Calculated properties

| crystal | space group | case | method | remark | result | expt. |
|---|---|---|---|---|---|---|
| tetragonal RhTi | - | uniaxial ε_[001] = +3%, ε$_{⊥}$ = 0 | rSCAN | doubtful: the average over energy may be far from the value at the Fermi level itself, and can even change the other way | mean density of states in a window of roughly ±0.2 eV centred on E$_{F}$ 1.188 states/eV per atom | - |
| CuCaAsF | P4/nmm | lattice fixed to that of SrCuAsF | r²SCAN+D3(BJ)-ATM | - | computed bandgap energy 0.00 eV | - |
| Co$_{4}$Pt | I4/m | - | PBEsol+DMFT | - | highest long-lived on-site d-electron moment in the paramagnetic (PM) phase 0.812 μ_B; max. d-shell μ$_{inst}$ 1.642 μ_B; mass enhancement m*/m 2.245 | - |
| A15 IrTi$_{3}$ | - | - | DFT (r2SCAN) | - | cell volume per atom 15.6 A^3/atom | volume = 15.71 Å³/atom (diffraction) |